At the DFT (r2SCAN) level, Al3InO6 (R3) (remark: doubtful: it includes the strain energy of another functional's geometry) shows a formation energy of -2.93 eV/atom.

According to DFT (r2SCAN), the (010) surface of HfTiSi4 (Amm2) (7.2 Å film) (remark: doubtful: it includes the strain energy of another functional's geometry) has a surface energy of 2.03 J/m2.

According to r2SCAN+D4, ordered In₀.₅Ga₀.₅S (R3m) has a calculated band gap of 1.38 eV.

At the DFT (PBEsol) level, S-phase MgCuAl₂ shows a lattice constant a of 3.988 Å, a lattice constant b of 9.234 Å, a lattice constant c of 7.057 Å, a density of 3.625 g/cm³, a mean distance to the nearest neighbour of 2.524 Å and a shortest distance between two atoms of 2.489 Å. Experiment gives it a = 4.012, b = 9.265, c = 7.124 Å (diffraction, on the paper's own axes).

At the PBE+D3(BJ) level, an ultrathin sheet of TaMoSe₂S₂ (Cm) (2-layer) shows a density of states within about 0.2 eV of the Fermi level of 0.527 states/eV per atom.

At the PET-OMat-S (machine-learned potential) level, a (111)-oriented surface of dibarium silicide (Ba₂Si) (Fm3̄m) (slab thickness = 13.9 Å) shows a surface energy of 0.27 J/m2.

According to DFT (PBE), a (112̄0) surface slab of PdAu (thickness ~8 Å, Cu replacing the outermost Au atoms) has a work function of 4.58 eV.

According to SCAN, SrAlGe (P6̄m2) has a density of states within about 0.4 eV of the Fermi level of 0.372 states/eV per atom.

At the WC level, a (110)-oriented surface of tiemannite (mercury selenide) (slab thickness = 10.9 Å) shows an ionization potential of 5.29 eV. As measured, HgSe (F-43m) has an ionisation energy of 5.8 eV (photoelectric threshold).

According to DFT (PBE), Pd₂Pt₂GeSi₃ (Pm) (remark: doubtful: the average over energy may be far from the value at the Fermi level itself, and can even change the other way) has a density of states within about 0.4 eV of the Fermi level of 0.273 states/eV per atom.

According to PET-OMat-S (machine-learned potential), FeCoB₂ (Pmn2₁) has a bulk modulus of 276 GPa.

At the DFT (LDA) level, FePtNi₆ (P4/mmm) shows a density of states within about 0.4 eV of the Fermi level of 1.243 states/eV per atom, a spin polarisation near the Fermi level of -43.93 % and a largest spin moment on one atom of 2.787 μB.

According to DFT (PBEsol), zirconia (ZrO₂) (Pca2₁) has a volume of 11.2 Å³/atom. When ZrO2 (Pca21) is measured, the volume is 11.28 Å³/atom (diffraction).

At the DFT (PBE) level, a neutral Li antisite on the Ti site in LiTiO₂ (I4₁/amd) (32-atom simulation cell) shows a mean outward shift of the defect site's first shell of neighbours of 0.061 Å and a largest shift of a host atom of 0.180 Å.

According to RPBE, PtSn4-type IrSn₄(110) (slab thickness = 11.3 Å) has a density of states within about 0.2 eV of the Fermi level of 0.392 states/eV per atom.

According to DFT (PBEsol), a neutral Hf antisite on the Sn site in HfSnO₄ (Cmmm) (24-atom simulation cell) has a mean outward shift of the defect site's first shell of neighbours of 0.000 Å and a largest shift of a host atom of 0.007 Å.

At the SevenNet-0 (machine-learned potential) level, Ta₂VC₃ (Immm) shows a shear modulus (Hill average) of 107.7 GPa and a Young's modulus (Hill average) of 291.4 GPa.

At the DFT (PBE) level, a neutral Ge vacancy in GeAlAsSe (P4/mmm) (32-atom simulation cell) shows a density of states within about 0.4 eV of the Fermi level of 0.247 states/eV per atom.

At the PET-OMAD-S (machine-learned potential) level, ordered Mg₀.₅Cd₀.₅S(112̄0) (P3m1) (slab thickness = 8.2 Å) shows a surface energy of 0.47 J/m2.

At the DFT (PBE) level, chalcopyrite silver indium sulfide(110) (slab thickness = 4.2 Å) shows an ionization potential of 6.09 eV.

According to PET-OMat-S+D3(BJ) (machine-learned potential), a sheet of BiSbTe3 (R3m) (3 layers) has a cleavage energy of 0.39 J/m2.

At the DFT (PBE) level, Pb₃S₂Se (P3̄m1) (remark: doubtful: it includes the strain energy of another functional's geometry) shows a formation energy of -0.54 eV/atom.

At the PET-OMAD-S (machine-learned potential) level, beta-tin shows a volume of 26.8 Å³/atom. In experiments on Sn (I41/amd), the volume is 27.05 Å³/atom (diffraction).

At the revPBE+D3(BJ) level, Al incorporated on the Mg sublattice (site 1 of 3) in CaMg₇Si₄ (P4̄3m) (substituted fraction x = 1/14) shows a calculated gap between filled and empty levels of 0.000 eV.

At the DFT (PBE) level, Ag₈S₃O (F4̄3m) shows a formation energy of -0.05 eV/atom.

According to DFT (r2SCAN), NaLiTaNbO₆ (R3) has an elastic constant C44 of 24.48 GPa, a highest zone-centre vibration of the computed cell of 801.1 cm⁻¹, a Poisson's ratio (Hill average) of 0.297, a longitudinal speed of sound in a polycrystal of 5.079 km/s, a transverse speed of sound in a polycrystal of 2.730 km/s and an elastic Debye temperature of 396.7 K.

According to DFT (PBE), ordered ZnTe₀.₇₅Se₀.₂₅ (P4̄3m) has a calculated band gap of 0.94 eV.

According to WC, palladium disulfide (PdS₂) (Pbca) has a formation energy of -0.38 eV/atom. Experiment gives PdS2 (Pbca) a formation enthalpy of -19.4 kcal/mol (298 K).

According to DFT (LDA), W₂Mo₂Se₃Te₅ (P3m1) (remark: doubtful: it includes the strain energy of another functional's geometry) has a formation energy of -0.27 eV/atom.

According to DFT (r2SCAN), the (11-20) surface of MoGeC2 (P3m1) (8.0 Å film) has a work function of 4.53 eV.

At the MS2 level, C incorporated on the N sublattice (next to 4 Ga) in ordered In₀.₅Ga₀.₅N (P3m1) (with 25% carbon and +2.4% equibiaxial strain parallel to (0001) in the ordered crystal's frame) shows a calculated gap between filled and empty levels of 0.000 eV.

According to PBE+D3(BJ), an ultrathin sheet of MgSn₂O₃ (C2/m) (1L) has an electron affinity of 2.48 eV.